First-principles data

[HSE06] tetragonal Sb2 Sn1 Zn1 (#122), point defect Cd_Zn, 1 out of 8: calculated largest eigenvalue gap in the neighborhood of the Fermi level = 0.389 eV, calculated E_LUMO − E_HOMO = 0.389 eV; vs lab value: undoped Sb2 Sn1 Zn1 (I-42d): band gap = 0.4 eV
[r²SCAN] rhombohedral Ni3 Pt1 (#166), (10-10) surface plane, 6.0 Å thick: magnetic moment = 0.74 μB/atom
[r²SCAN] monoclinic Fe1 Si3 Zr3 (#12), point defect Ga_Si (next to 3 Fe), 1 out of 18: density of states N(E) averaged over approximately EF ± 0.4 eV = 0.492 states/eV per atom
[r²SCAN] Mg4In2N (I41/amd), (110) surface, 6.2 Å film: mean distance to the closest neighbouring atom = 2.279 angstrom, z_max − z_min of the slab's atomic positions = 5.330 angstrom, minimum atomic pair distance r_min = 1.963 angstrom
[r²SCAN+rVV10] monoclinic Ca5 Mn1 P4 (#8), (010) surface plane, 8.1 Å thick (remark: not the ground state): E_vac − E_VBM = 3.33 eV
[v2-sregTM] tetragonal Ga1 Nb1 Zn1 (#129), (100) surface plane, 9.2 Å thick: E_vac − EF = 4.45 eV
[HSE06] monoclinic Br1 Te2 Th1 Tl1 (#11), (010) surface plane, 6.7 Å thick: surface energy σ = 0.32 J/m²
[HSE06] rhombohedral Co1 I3 (#148), two-dimensional structure, 1 monolayer: calculated band gap = 1.88 eV
[HSE06] cubic Co1 V7 (#229), point defect Mo_V (next to 8 V), 1 out of 28 (remark: doubtful: it includes the strain energy of another functional's geometry): substitutional energy = -0.28 eV
[PBEsol] CdHg7Te8 (Cm), Sb substituting for Te (site 3 of 8), 1 in 24: substitutional energy = 0.80 eV
[rMS-RPBEl] V2AuS4 (Imm2) (remark: doubtful: it includes the strain energy of another functional's geometry): formation enthalpy = -0.67 eV/atom
[PBEsol] cubic Ag3 In8 Zn1 (#221), (111) surface plane, 3.8 Å thick: surface energy σ = 0.57 J/m²
[HSE06] tetragonal B4 Y1 (#127), (101) surface plane, 3.5 Å thick: density of states N(E) averaged over approximately EF ± 0.2 eV = 0.304 states/eV per atom
[r²SCAN] β-Mg2Si, point defect Sn_Si, 1 out of 16: cell parameter a = 6.365 angstrom, mean dopant–neighbour distance over the 8 closest atoms = 2.849 angstrom, relative change in mean atomic volume = 1.286 %
[r²SCAN+SOC] Nb5Te (Cmmm): density of states N(E) averaged over approximately EF ± 0.2 eV = 0.638 states/eV per atom
[SCAN] monoclinic Ag1 Hg2 In1 S1 Se3 (#8) (remark: doubtful: it includes the strain energy of another functional's geometry): ΔH_mix relative to AgHg2InS4 (I-42m) and AgHg2InSe4 (I-42m) = 1.118 meV atom⁻¹
[r²SCAN+D3(BJ)] monoclinic As1 P1 (#11), two-dimensional structure, 1 monolayer: cleavage energy Ecl = 0.29 J/m²
[rev-vdW-DF2] tetragonal Ba2 Ge4 In1 Pb1 Pt2 (#99): density of states N(E) averaged over approximately EF ± 0.4 eV = 0.362 states/eV per atom
[LDA] monoclinic Au1 Br4 Tl1 (#12): calculated largest eigenvalue gap in the neighborhood of the Fermi level = 1.955 eV, calculated E_LUMO − E_HOMO = 0.591 eV
[PBEsol] tetragonal Hf3 Si2 (#127), point defect V_Hf^0 (6-fold site), simulation box of 30 atoms: density of states N(E) averaged over approximately EF ± 0.4 eV = 0.649 states/eV per atom
[r²SCAN] tetragonal In5 Sn3 (#123), point defect Ag_In (site 1 of 3), 1 out of 20 (remark: doubtful): density of states N(E) averaged over approximately EF ± 0.4 eV = 0.439 states/eV per atom
[r²SCAN] orthorhombic In2 La1 Pd1 (#63): density of states N(E) averaged over approximately EF ± 0.2 eV = 0.691 states/eV per atom
[r²SCAN] monoclinic Mg2 O7 Zn5 (#12), point defect In_Zn (site 1 of 3), 1 out of 15: cell parameter a = 10.05 angstrom, length of lattice vector b = 3.032 angstrom, c = 9.111 angstrom, mean dopant–neighbour distance over the 6 closest atoms = 2.187 angstrom, relative change in mean atomic volume = 2.819 %
[r²SCAN] rhombohedral Bi1 Cs6 Sb1 Te6 (#160): atomic volume = 49.2 Å3/atom
[HSE06] orthorhombic Al3 Ta1 Ti2 (#65), (010) surface plane, 11.9 Å thick: calculated band gap = 0.00 eV
[PBEsol] tetragonal Al1 Cu1 Se2 (#84), (101) surface plane, 4.2 Å thick: surface energy σ = 0.41 J/m²
[PBEsol] monoclinic Ca1 Cu1 Mg1 (#14), (010) surface plane, 8.5 Å thick: surface energy σ = 0.80 J/m²
[HSE06+D3(BJ)] orthorhombic In1 Sb1 Te3 (#62), two-dimensional structure, 2L: calculated band gap = 1.02 eV
[HSE06] cubic Al1 Co8 Ga4 Mn3 (#221) (remark: doubtful: it includes the strain energy of another functional's geometry): formation enthalpy = -0.18 eV/atom
[HSE06] EuCrO3, (001) film, about 8 Å thick, with S for the outermost O: calculated band gap = 0.16 eV
[HSEsol] trigonal In7 Mg2 (#162), (0001) surface plane, 14.4 Å thick: calculated band gap = 0.00 eV
[r²SCAN+rVV10] tetragonal Pt2 Sr1 Zr2 (#139), point defect V_Pt^0, simulation box of 25 atoms: density of states N(E) averaged over approximately EF ± 0.4 eV = 0.666 states/eV per atom